Simulation summary

| Compound | Space group | Case | Functional | Remark | Result | observed |
|---|---|---|---|---|---|---|
| A15 Nb3Al | Pm-3n | - | r²SCAN+rVV10 | - | magnetic moment 0.00 Bohr magnetons per atom | - |
| zircon-type HoPO4 | - | - | rVV10 | - | effective isotropic shear modulus μ 65.1 GPa; E_iso 171 GPa; aggregate Poisson's ratio 0.309; C11 283 GPa; C12 29.5 GPa; C13 97.8 GPa | Young's modulus 170 GPa (polycrystal, 98% dense), Poisson's ratio 0.299 (polycrystal, 98% dense) |
| 1T-TiS2 | - | - | PET-MAD (a learned potential that was trained on r²SCAN), at its own relaxed structure and not DFT's | - | formation enthalpy -1.50 eV/atom | formation enthalpy -407 kJ/mol, or -1.406 eV/atom (powder, thermochemical tables of Kubaschewski et al.) |
| Rh2VSn | No. 139 | - | r2SCAN | - | formation enthalpy -0.49 eV/atom | - |
| C15 ZrZn2 | - | - | PBE | - | compressional wave velocity vp 5.07 km s⁻¹; transverse elastic wave velocity 2.91 km s⁻¹; θD 375 K | Debye temperature 327 K (cubic Laves, MgCu2 type, calorimetric, low-temperature heat capacity) |
| Zn2Mo3O8 | No. 186 | DFT+U geometry obtained with the r2SCAN functional | B3LYP | - | theoretical Eg (direct) 3.28 eV | smallest direct gap 1.9 eV (single crystal, photoelectrochemical photocurrent spectrum) |
| hexagonal Mn5Si3 | No. 193 | - | r2SCAN | - | lattice parameter c 4.825 Å | a = 6.91, c = 4.81 Å (D8_8) |
| Na2IrO3 | No. 12 | - | B3LYP | - | theoretical band gap 1.33 eV | band gap 0.34 eV (monoclinic layered honeycomb, single crystal, 130 K, angle-integrated photoemission with in-situ potassium deposition) |
| chalcostibite CuSbS2 | No. 62 | - | r²SCANh | of the electrons alone, at long wavelengths | n 3.20; birefringence Δn 0.187 | - |
| CaZn2N2 | No. 164 | - | r²SCAN0 | - | theoretical band gap 2.89 eV | band gap 1.9 eV (crystalline CaZn2N2, powder, 300 K, optical absorption) |
| CuF | F-43m | - | HSE06 | - | formation enthalpy -1.03 eV/atom | - |
| Ca10Ge16B6O51 | No. 32 | r²SCAN-relaxed geometry | HSE06 | - | theoretical band gap 4.97 eV | - |
| D03 Fe3Si | - | - | vdW-DF3-opt2 | - | Fe spin magnetic moment ms 2.50 μ_B | ordered moment 2.4 μB (for Fe) |
| pyrite-type RhSe2 | - | - | revPBE | - | formation enthalpy -0.31 eV/atom | - |
| orthorhombic YFeO3 | - | r²SCAN-relaxed geometry | HSE06 | on the structure from r²SCAN, of the electrons alone, at long wavelengths | n 2.23; birefringence Δn 0.0499 | size of the birefringence 0.034 (single crystal, n_a - n_b, light along c, wavelengths 1100-1800 nm; later compensator data somewhat smaller, polarization rotation spectrum) |
| L12 CoPt3 | - | - | revPBE+D3 | - | unit-cell edge length a 3.826 Å | a = 3.831 Å (diffraction) |
| B2 RhAl | No. 221 | - | rev-vdW-DF2 | - | formation enthalpy -1.08 eV/atom | formation enthalpy -212.7 kJ/mol (powder, direct synthesis calorimetry) |
| HgIn2S4 | No. 227 | - | BLYP | - | formation enthalpy -0.39 eV/atom | - |
| siderite (FeCO3) | No. 167 | - | BLYP | in its own antiferromagnetic order | magnetic moment 0.00 Bohr magnetons per atom | - |
| cubic Mg2Si | - | - | revTPSS | - | long-wavelength transverse optical (TO) phonon frequency 281 1/cm | zone-centre TO phonon 271 cm⁻¹ (300 K, dispersive Fourier reflection spectroscopy) |
| BaHgS2 | No. 26 | - | r²SCAN+rVV10, corrected for spin-orbit coupling | - | formation enthalpy -1.41 eV/atom | - |
| YGa2 | P6/mmm | - | optB86b-vdW | - | formation enthalpy -0.70 eV/atom | formation enthalpy -204 kJ/mol (give or take 0.024, by direct synthesis calorimetry) |
| α-Y | - | - | RPBE | - | Y spin magnetic moment ms 0.00 μ_B | - |
| CeSi | No. 62 | - | RPBE | - | atomic volume 24.0 Å³/atom | volume 24.42 Å³/atom (diffraction) |
| B2 MgAg | No. 221 | - | revTPSS | - | C33 90.7 GPa; C44 56.9 GPa; C66 56.9 GPa | C44 49.4 GPa (beta', single crystal, 200 K) |
| bcc Na | - | - | AM05 | - | atomic volume 37.3 Å³/atom | volume 37.98 Å³/atom (78 K, diffraction) |
| Ba3ThSe7 | No. 44 | - | vdW-DF3-opt2 | - | theoretical band gap 0.72 eV | - |
| CaTa2O6 | No. 62 | - | r²SCAN, corrected for spin-orbit coupling | - | formation enthalpy -3.29 eV/atom | - |
| fluorite CdF2 | No. 225 | - | PBEsol | - | compressional wave velocity vp 4.84 km s⁻¹; transverse elastic wave velocity 2.20 km s⁻¹; θD 307 K | longitudinal speed of sound 4.838 km/s (fluorite, 295 K, Hill average of single-crystal constants, ultrasonic pulse), transverse speed of sound 2.274 km/s (fluorite, 295 K, Hill average of single-crystal constants, ultrasonic pulse), Debye temperature 328.5 K (fluorite, calorimetric) |
| enargite-type Cu3PS4 | - | - | B3LYP | - | unit-cell edge length a 7.448 Å; b-axis lattice constant 6.459 Å; lattice parameter c 6.180 Å | a = 7.289, b = 6.334, c = 6.083 Å (single crystal, 296 K, single-crystal XRD, on the paper's own axes) |
| orthorhombic Al2W3O12 | - | - | revPBE | - | formation enthalpy -2.32 eV/atom | - |
| Ni2TiAl | Fm-3m | - | r²SCAN-L | - | magnetic moment 0.00 Bohr magnetons per atom | - |